First-principles data

With DFT-r2SCAN, we obtain for the YbPt2Si2 (101) surface (I4/mmm, No. 139) a surface energy σ of 1.3 J m-2. Calculations on the KIr2P2 (001) surface (I4/mmm, No. 139) (alternate slab termination) with r2SCAN+rVV10 yield a surface energy σ of 0.7 J m-2. Calculations on a 1.15 µm, 1×10¹⁵ cm⁻³ doped Ga4As3P layer with VASP (PBE) yield a VBR of 34.0 V, a tunneling current density at breakdown (log10) of -2.69 A/cm², a drift velocity of electrons at the breakdown electric field of 0.587 10⁷ cm/s and an electric field for a hole ionisation coefficient of 10⁴ cm⁻¹ of 0.282 MV/cm. With DFT-r2SCAN, we obtain for InHf3N2 (P63/mmc, No. 194) (spin-unpolarized) a calculated bandgap energy of 0.0 eV. Calculations on K2HgO2 (I4/mmm, No. 139) with DFT-HSE06 yield a calculated bandgap energy of 3.4 eV. Calculations on cubic antiperovskite Mg3AsN with DFT-HSE06 yield a calculated bandgap energy of 2.3 eV. Calculations on the Al3BPN3 (11-21) surface (P3m1, No. 156) with DFT-r2SCAN yield a surface energy σ of 2.3 J m-2. Calculations on monoclinic Pb3(PO4)2 with r2SCAN, averaged at 300 K yield an average hole effective mass of 2.39 m0. With VASP (PBE, rigid bands), we obtain for CN|Si4|CH3 at −2.5% strain with 22×10¹² electrons per cm² a Stark shift of Eg of -37 meV, a gate voltage of -1.51 V and a gate-stack CET of 1.78 nm. With DFT-r2SCAN, we obtain for Y5Ni2Sb (I4/mcm, No. 140) a volume of 24 Å³ per atom. With r2SCAN+rVV10, we obtain for CdBeO2 (Pna21, No. 33) a magnetic moment per atom of 0.0 μB/atom. Calculations on 3R-YCuO2 with DFT-r2SCAN yield an E_f of -2.6 eV per atom. With DFT-HSE06, we obtain for ZnAl2Te4 (I-4, No. 82) a calculated bandgap energy of 2.5 eV. With DFT-r2SCAN, we obtain for P solute in (001)-oriented Si (+2% strain) in contact with As at Δμ = −0.33 eV an excess surface free energy per unit area of 0.829 J m-2, a chemical potential Δμ at clearing of -0.917 eV, a mean value of the surface stress of 1.98 N/m and a distance from a phase boundary of 0.56 eV. With r2SCAN+rVV10, we obtain for the Na2Sc4Pd5 (001) surface (I4/mmm, No. 139) a surface energy σ of 0.3 J m-2. With r2SCAN+U, we obtain for Ba2FeO4 (I4/mmm, No. 139) a volume of 15 Å³ per atom. Calculations on Nb4WTe2S2 (C2/m, No. 12) with r2SCAN+rVV10 yield an E_f of -0.6 eV per atom. Calculations on a 0.6 µm, 1×10¹⁵ cm⁻³ doped Al3InP4 layer with VASP (mBJ) yield a VBR of 46.5 V and an electron ionization threshold energy of 3.56 eV. With DFT-r2SCAN, we obtain for the Sc3PbO (110) surface (Pm-3m, No. 221) a surface energy σ of 1.0 J m-2. Calculations on KNa3O2 (Pn-3m) with PBEsol, harmonic yield a minimum PBEsol ω_opt at Γ (< 0 if imaginary) of 30 1/cm, a GGA-PBEsol frequency of the top Gamma-point phonon excluding the LO shift of 409 1/cm, a lowest phonon frequency at cell-doubling q-points (PBEsol, negative if imaginary) of 27 1/cm, a GGA-PBEsol frequency of the leading phonon instability (negative, 0 if absent) of 0 1/cm, a maximum phonon frequency (PBEsol) of 425 1/cm and a mean vibrational frequency calculated with the PBEsol functional of 196 1/cm. With DFT-r2SCAN, we obtain for CeNiSn (Pnma, No. 62) a volume of 22 Å³ per atom. Experiment gives CeNiSn (Pnma) a volume of 21.77 Å³/atom (diffraction). Calculations on a scandium-for-hafnium substitution (Sc_Hf) in PbHfO3 (R3c, No. 161) with r2SCAN, against HSE06's band edges yield a donor depth below Ec of 4.08 eV, a dopant acceptor level above the valence band maximum of 0.39 eV and an energy separation between the deepest defect level and the nearest band edge of 0.39 eV. Calculations on the ThRhC2 (100) surface (Amm2, No. 38) with DFT-r2SCAN yield a work function of 3.1 eV. Calculations on Sr2NiMnO6 (Fm-3m, No. 225) with r2SCAN+U yield a volume of 11 Å³ per atom.